{"compound": "TaCo2Al", "space_group": "Fm-3m", "system": "+0.5% biaxial strain in the (001) plane", "method": "MVS", "DOS within ~0.2 eV of EF [states/eV per atom]": 0.208, "mean carrier speed at the Fermi energy [10⁵ m/s]": 4.477, "near-EF spin polarization [%]": 98.74, "maximum site-projected spin moment [μ_B]": 1.185, "experiment": "unstrained TaCo2Al (Fm-3m): ordered moment 0.75 μB (for Co)"}
{"compound": "trigonal F6HfInNa", "space_group": "P312, trigonal", "method": "PBEsol", "mh* (harmonic average over directions) [m_0]": 1.607}
{"compound": "LaRu2GeSi", "space_group": "I4mm", "system": "+2.25% biaxial strain in the (001) plane, other dimensions held", "method": "PBEsol+DMFT", "largest screened d-shell local moment in the paramagnetic phase [μ_B]": 0.013, "max. d-shell μ_inst [μ_B]": 1.458, "effective mass enhancement": 1.081}
{"compound": "TaWSi", "space_group": "P-62m", "method": "PET-OMat-S (machine-learned potential)", "formation energy per atom [eV/atom]": -0.40}